Computed values

optB88-vdW gives Ni3In4Sn (P4mm) (remark: doubtful) an electronic DOS in a window of about ±0.2 eV centered on the Fermi energy of 0.454 states/eV per atom.

DFT-LDA gives Ru3Ni2Cu (No. 99) (-2.25% isotropic strain within the (001) plane) a calculated band gap Eg of 0.00 eV.

r²SCAN gives Ni8Sn3 (No. 12) (remark: without LO-TO splitting) a highest optical phonon frequency at Γ of 256 cm^-1.

HSE06+D3 gives C10H6S2 (No. 2) (at p = 1 GPa) a cell volume per atom of 10.8 A^3/atom. In experiments on C10H6S2 (P-1) at ambient pressure, the volume is 11.80 Å³/atom (298 K, diffraction).